Calculated properties

monoclinic RuCo5 (P2/m) / PBE / unit cell dimension a: 4.408 Å / b-axis length: 2.531 Å / length of lattice vector c: 6.208 Å / theoretical density: 9.488 g/cm3 / average nearest-neighbour interatomic distance: 2.493 Å / ∠(a, c) of the conventional cell: 90.19 degrees
TaWS4, Nb substituting for Ta in a sheet, 1 in 6 / PBEsol / unit cell dimension a: 3.232 Å / b-axis length: 5.613 Å / thickness between the outermost atoms: 3.124 Å / average distance from the impurity site to the 6 nearest atoms: 2.447 Å / areal strain based on area per atom: 0.025 %
monoclinic NbW2Si6 (C2/m) / PBE / unit cell dimension a: 8.613 Å / b-axis length: 3.245 Å / length of lattice vector c: 9.748 Å
InAlP2 (P3m1) / PBEsol / unit cell dimension a: 3.999 Å / length of lattice vector c: 6.585 Å / theoretical density: 3.710 g/cm3 / average nearest-neighbour interatomic distance: 2.412 Å / shortest interatomic distance d_min: 2.365 Å
monoclinic SnSSe (Cm) / PBE+D3(BJ) / unit cell dimension a: 13.52 Å / b-axis length: 3.753 Å / length of lattice vector c: 8.748 Å
WRe, (010) thin film, approx. thickness: 9 Å, orientation: {110} (parent cubic basis) / PBE / unit cell dimension a: 3.143 Å / b-axis length: 4.433 Å / average nearest-neighbour interatomic distance: 2.662 Å / thickness between the outermost atoms: 6.713 Å
delafossite CuInO2 (R-3m), Co substituting for In, 1 in 7 / PBE / unit cell dimension a: 3.316 Å / length of lattice vector c: 17.42 Å / average distance from the impurity site to the 6 nearest atoms: 2.093 Å / change in average atomic volume: -2.825 %
tetragonal strontium titanate (P4/mbm), F at the O position (F_O) (site 2 of 2), site fraction 1/18 / PBEsol / unit cell dimension a: 5.508 Å / length of lattice vector c: 3.926 Å / average distance from the impurity site to the 2 nearest atoms: 2.091 Å / change in average atomic volume: 0.735 %
orthorhombic Sn2SSe (Pmn2_1) / PBEsol / unit cell dimension a: 4.067 Å / b-axis length: 11.29 Å / length of lattice vector c: 4.323 Å / theoretical density: 5.830 g/cm3 / average nearest-neighbour interatomic distance: 2.692 Å / shortest interatomic distance d_min: 2.616 Å
CdI2-type iron(II) bromide, Ag at the Fe position (Ag_Fe), x_Ag = 25% / rev-vdW-DF2 / unit cell dimension a: 3.777 Å / length of lattice vector c: 6.137 Å / average distance from the impurity site to the 6 nearest atoms: 2.758 Å / change in average atomic volume: 4.361 %
trigonal MoVS4 (P-3m1), Br at the S position (Br_S) (site 4 of 4), x_Br = 12.5% / PBE+D3(BJ) / unit cell dimension a: 3.151 Å / length of lattice vector c: 24.10 Å / average distance from the impurity site to the 3 nearest atoms: 2.661 Å / change in average atomic volume: 2.330 %
Ga2PSb (P3m1), Mg substituting for Ga (next to 3 P and 1 Sb), 1 in 18 / r²SCAN / unit cell dimension a: 4.075 Å / length of lattice vector c: 6.811 Å / average distance from the impurity site to the 4 nearest atoms: 2.612 Å / change in average atomic volume: 0.468 %
orthorhombic LaOBiTe2 (Cmme), As at the Te position (As_Te) (5-fold site), site fraction 1/12 / PBEsol / unit cell dimension a: 5.978 Å / b-axis length: 5.991 Å / length of lattice vector c: 15.72 Å / mean separation between the doped site and its nearest neighbour (NN): 2.632 Å / change in average atomic volume: -1.039 %
trigonal lithium hexafluoroferrate (P-31m) / LDA / unit cell dimension a: 4.747 Å / length of lattice vector c: 4.756 Å
tetragonal Mo3B2 (P4/mbm) / PBE / unit cell dimension a: 6.019 Å / length of lattice vector c: 3.159 Å; vs observed: a = 6.002, c = 3.146 Å (D5a, tetragonal)
Sn9Si7 (Cm), Ga substituting for Sn (site 4 of 7), 5.56% Ga / r²SCAN / unit cell dimension a: 8.555 Å / b-axis length: 8.511 Å / length of lattice vector c: 12.14 Å / average distance from the impurity site to the 4 nearest atoms: 2.475 Å / change in average atomic volume: -1.468 %
Bi4Se3Te3 (Cm) / r²SCAN+D3(BJ) / unit cell dimension a: 7.383 Å / b-axis length: 4.263 Å / length of lattice vector c: 20.41 Å
Ge2SiC (P-4m2), Sb substituting for Si, 1 in 8 / r²SCAN / unit cell dimension a: 3.606 Å / length of lattice vector c: 5.176 Å / average distance from the impurity site to the 4 nearest atoms: 2.533 Å / change in average atomic volume: 2.568 %
tetragonal CrAu4 (I4/m) / PBE / unit cell dimension a: 6.550 Å / length of lattice vector c: 4.103 Å / theoretical density: 15.85 g/cm3 / average nearest-neighbour interatomic distance: 2.890 Å / shortest interatomic distance d_min: 2.887 Å
monoclinic lanthanum tantalate / PBE / unit cell dimension a: 7.764 Å / b-axis length: 5.591 Å / length of lattice vector c: 7.862 Å; vs observed: a = 7.701, b = 5.561 Å (monoclinic P21/c, ceramic, powder XRD, on the paper's own axes)
WSeS (P-6m2), Cl substituting for Se (site 1 of 2), 25% Cl / PBE+D3(BJ) / unit cell dimension a: 3.191 Å / length of lattice vector c: 25.12 Å / average distance from the impurity site to the 3 nearest atoms: 2.581 Å / change in average atomic volume: -0.586 %
rhombohedral Ge3Si3N8 (R-3m), Ga at the Ge position (Ga_Ge), site fraction 1/6 / PBE / unit cell dimension a: 5.696 Å / length of lattice vector c: 14.03 Å / average distance from the impurity site to the 6 nearest atoms: 2.038 Å / change in average atomic volume: 0.460 %
rhombohedral MgSnSSe (R3m) / LDA / unit cell dimension a: 3.924 Å / length of lattice vector c: 19.50 Å / theoretical density: 4.866 g/cm3 / average nearest-neighbour interatomic distance: 2.718 Å / shortest interatomic distance d_min: 2.611 Å
InGaAsSb (R3m), Mg substituting for In, 1 in 7 / PBE / unit cell dimension a: 4.330 Å / length of lattice vector c: 21.92 Å / average distance from the impurity site to the 4 nearest atoms: 2.706 Å / change in average atomic volume: -1.364 %